Computed values

When a neutral arsenic-site vacancy (next to 2 Al, 1 Ga and 1 In) in Al$_{4}$GaInAs$_{6}$ [P2] (24 atoms per supercell) is calculated with GGA-PBEsol (remark: doubtful), the total spin magnetic moment of the cell is 0.332 μ_B and the highest spin moment of any atom is 0.024 μ_B.
When a two-dimensional structure of Sb$_{2}$Se$_{2}$Te [R3m] (number of layers: 3) is calculated with HSE06@PBE (remark: doubtful), the EA is 4.10 eV.
We ran RPBE on a tin-on-bismuth substitution in BiNbLi$_{2}$O$_{6}$ [R$\bar{3}$] (doped with 25% tin) and found that its theoretical E$_{LUMO}$ − E$_{HOMO}$ is 0.000 eV.
We ran GGA-PBE on a tin-on-silicon substitution in Ag$_{2}$SrSi$_{2}$ [I4/mmm] (on 1 of 10 sublattice sites) and found that its mean density of states in a window of roughly ±0.4 eV centred on E$_{F}$ is 0.320 states/eV per atom.
We ran r²SCAN+rVV10 on ScBi$_{2}$SbS$_{3}$Te$_{3}$ [Cm] (remark: doubtful: it includes the strain energy of another functional's geometry) and found that its E$_{form}$ is -0.66 eV atom⁻¹.
We ran PBE+D3(BJ) on a selenium-on-bromine substitution in ordered CdCl$_{1.5}$Br$_{0.5}$ [P3m1] (on 1 of 4 sublattice sites) and found that its a-axis lattice constant is 3.859 Å, its c-axis length is 12.06 Å, its average distance from the dopant site to its 3 nearest neighbors is 2.725 Å and its ΔV/V (per-atom volumes) is -0.365 %.
We ran MACE-MPA-0 (machine-learned potential) on FeCo [Pm$\bar{3}$m] and found that its E$_{form}$ is -0.06 eV atom⁻¹.
When a two-dimensional structure of ordered AlSe$_{0.5}$S$_{0.5}$ [R3m] (thickness 1 layer) is calculated with LDA, the EA is 4.08 eV.
We ran PW91 on the (111) facet of platinum (4.6 Å thick layer) (remark: doubtful: it includes the strain energy of another functional's geometry) and found that its surface formation energy is 1.51 J/m2. In experiments on Pt (Fm-3m), the mean surface energy is 2.28 J/m² (solid at melting point).
When the (10$\bar{1}$0) facet of In$_{5}$Mg [P$\bar{6}$2m] (10.1 Å thick layer) is calculated with r²SCAN, the mean density of states in a window of roughly ±0.2 eV centred on E$_{F}$ is 0.422 states/eV per atom.
When a neutral oxygen-site vacancy (4-fold site) in ordered Mg$_{0.5}$Zn$_{0.5}$GeO$_{3}$ [R3] (40 atoms per supercell) is calculated with GGA-PBEsol, the theoretical largest energy gap near the Fermi level is 2.352 eV and the theoretical E$_{LUMO}$ − E$_{HOMO}$ is 2.352 eV.
We ran optB86b-vdW on germanium dioxide [R32] and found that its theoretical energy gap is 2.93 eV. In the lab, GeO2 (rutile, P42/mnm) shows a band gap of 4.6 eV (single crystal, spectroscopic ellipsometry).
When a tellurium-on-arsenic substitution (site 2 of 3) in AlGa$_{5}$P$_{3}$As$_{3}$ [Pm] (on 1 of 6 sublattice sites) is calculated with r²SCAN, the a-axis lattice constant is 6.912 Å, the unit cell dimension b is 3.966 Å, the c-axis length is 9.691 Å, the average distance from the dopant site to its 4 nearest neighbors is 2.676 Å and the ΔV/V (per-atom volumes) is 2.963 %.
When the (110) facet of ordered Sc$_{0.8}$Ga$_{0.2}$N [C2/m] (11.9 Å thick layer) is calculated with PET-OMat-S (machine-learned potential), the surface formation energy is 2.36 J/m2.
When SnS2 [I-42d] is calculated with r²SCAN, the cell volume per atom is 28.8 Å3/atom.
We ran LDA on the (001) facet of NbPS [Immm] (5.9 Å thick layer) and found that its theoretical energy gap is 0.00 eV. Experiment gives bulk NbPS (Immm) a band gap of 0 eV (a metal, no gap).